monoclinic Na$_{2}$Lu(CO$_{3}$)$_{2}$F (C2/c, #15) | DFT (r2SCAN) | calculated lowest direct bandgap 5.53 eV
monoclinic AgCdGaTe$_{3}$ (Cm, #8) | GW (G0W0@HSE06) | calculated lowest direct bandgap 1.04 eV | Z factor at the valence band edge 0.77 | quasiparticle weight at the conduction band minimum 0.79 | calculated fundamental gap including spin–orbit effects 0.95 eV | calculated lowest direct energy gap with spin–orbit effects 0.95 eV
monoclinic Mn(SeO$_{4}$)$_{2}$ (C2/m, #12) | r²SCAN+rVV10 | calculated lowest direct bandgap 2.37 eV
ZnAl2S4 (I-4) | hybrid DFT (HSE06) | calculated lowest direct bandgap 4.33 eV | calculated fundamental gap including spin–orbit effects 4.29 eV; vs experiment: ZnAl2S4 (spinel, Fd-3m): band gap = 3.42 eV
tetragonal RbLiCdTe$_{2}$ (I-4m2, #119) | r²SCAN+rVV10 | calculated lowest direct bandgap 1.95 eV | calculated fundamental gap including spin–orbit effects 1.74 eV
Li4HfS4 (C2/m) | hybrid DFT (HSE06) | calculated lowest direct bandgap 2.32 eV | calculated fundamental gap including spin–orbit effects 2.32 eV | calculated lowest direct energy gap with spin–orbit effects 2.32 eV
monoclinic RbPO$_{3}$ (rubidium metaphosphate) (P2$_{1}$/c, #14) | hybrid DFT (HSE06) | calculated lowest direct bandgap 7.14 eV | calculated fundamental gap including spin–orbit effects 7.14 eV
trigonal ZrP$_{2}$O$_{6}$F$_{2}$ (P-3m1, #164) | hybrid DFT (HSE06) | calculated lowest direct bandgap 6.00 eV | calculated fundamental gap including spin–orbit effects 6.00 eV
monoclinic K$_{2}$Y$_{2}$SnS$_{6}$ (C2/m, #12) | hybrid DFT (HSE06) | calculated lowest direct bandgap 2.71 eV | calculated fundamental gap including spin–orbit effects 2.36 eV | calculated lowest direct energy gap with spin–orbit effects 2.69 eV
C4H3BF2LiNO4 (Pnma) | hybrid DFT (HSE06) | calculated lowest direct bandgap 5.77 eV | calculated fundamental gap including spin–orbit effects 5.69 eV
monoclinic MnFeBr$_{6}$ (C2/c, #15) | hybrid DFT (HSE06) | calculated lowest direct bandgap 1.25 eV
monoclinic Tl$_{3}$Nd$_{2}$YTe$_{6}$ (C2/m, #12) | hybrid DFT (HSE06) (remark: 4f levels left out) | calculated lowest direct bandgap 1.77 eV | calculated fundamental gap including spin–orbit effects 0.84 eV | calculated lowest direct energy gap with spin–orbit effects 1.59 eV
tetragonal Be$_{2}$GeSiP$_{4}$ (I-4, #82) | GW (G0W0@r²SCAN) | calculated lowest direct bandgap 2.14 eV | Z factor at the valence band edge 0.78 | quasiparticle weight at the conduction band minimum 0.80 | calculated fundamental gap including spin–orbit effects 1.78 eV | calculated lowest direct energy gap with spin–orbit effects 2.12 eV
monoclinic EuGdAgTe$_{3}$ (P2$_{1}$/m, #11) | hybrid DFT (HSE06) | calculated lowest direct bandgap 0.82 eV
PrBS3 (Pna21) | hybrid DFT (HSE06) (remark: 4f levels left out) | calculated lowest direct bandgap 3.41 eV
BaCaGe (P4/nmm) | DFT (r2SCAN) | calculated lowest direct bandgap 0.24 eV
NaAcCl4 (I41/amd) | hybrid DFT (HSE06) | calculated lowest direct bandgap 6.01 eV | calculated fundamental gap including spin–orbit effects 5.85 eV | calculated lowest direct energy gap with spin–orbit effects 6.01 eV
orthorhombic C$_{9}$H$_{20}$N$_{4}$ (Cmc2$_{1}$, #36) | hybrid DFT (HSE06) | calculated lowest direct bandgap 6.06 eV | calculated fundamental gap including spin–orbit effects 6.06 eV
triclinic TlMnF$_{6}$ (P-1, #2) | hybrid DFT (HSE06) | calculated lowest direct bandgap 3.25 eV | calculated fundamental gap including spin–orbit effects 3.26 eV
NaHg2InS4 (I-42m) | r²SCAN+rVV10 | calculated lowest direct bandgap 0.97 eV | calculated fundamental gap including spin–orbit effects 0.96 eV
monoclinic ZnFeGe$_{2}$O$_{6}$ (C2/c, #15) | hybrid DFT (HSE06) | calculated lowest direct bandgap 1.42 eV
monoclinic C$_{3}$H$_{5}$N$_{9}$O$_{4}$ (P2$_{1}$/m, #11) | r²SCAN+rVV10 | calculated lowest direct bandgap 1.79 eV
brannerite-type MnV2O6 (C2/m) | hybrid DFT (HSE06) | calculated lowest direct bandgap 2.33 eV; vs experiment: smallest direct gap = 1.44 eV (powder, diffuse reflectance)
Rb2TbErSe4 (P2/m) | hybrid DFT (HSE06) (remark: 4f levels left out) | calculated lowest direct bandgap 2.70 eV
triclinic Y$_{3}$Os$_{2}$O$_{10}$ (P-1, #2) | hybrid DFT (HSE06) | calculated lowest direct bandgap 0.19 eV
rhombohedral AcHIBr (R3m, #160) | hybrid DFT (HSE06) | calculated lowest direct bandgap 4.76 eV | calculated fundamental gap including spin–orbit effects 4.42 eV | calculated lowest direct energy gap with spin–orbit effects 4.51 eV
tetragonal Sr$_{2}$CuMnO$_{3}$S (P4/nmm, #129) | hybrid DFT (HSE06) | calculated lowest direct bandgap 0.28 eV
tetragonal BaSrH$_{2}$Cl$_{2}$ (P4mm, #99) | hybrid DFT (HSE06) | calculated lowest direct bandgap 4.89 eV | calculated fundamental gap including spin–orbit effects 4.86 eV
LaSc3Te6 (P21/m) | hybrid DFT (HSE06) | calculated lowest direct bandgap 0.49 eV | calculated fundamental gap including spin–orbit effects 0.32 eV | calculated lowest direct energy gap with spin–orbit effects 0.34 eV
monoclinic RbAg$_{2}$F$_{5}$ (C2/c, #15) | hybrid DFT (HSE06) | calculated lowest direct bandgap 2.54 eV
triclinic TlAcSn$_{2}$Cl$_{8}$ (P-1, #2) | r²SCAN+rVV10 | calculated lowest direct bandgap 3.25 eV | calculated fundamental gap including spin–orbit effects 2.93 eV
Ba4PuCl10 (I4/m) | hybrid DFT (HSE06) | calculated lowest direct bandgap 1.95 eV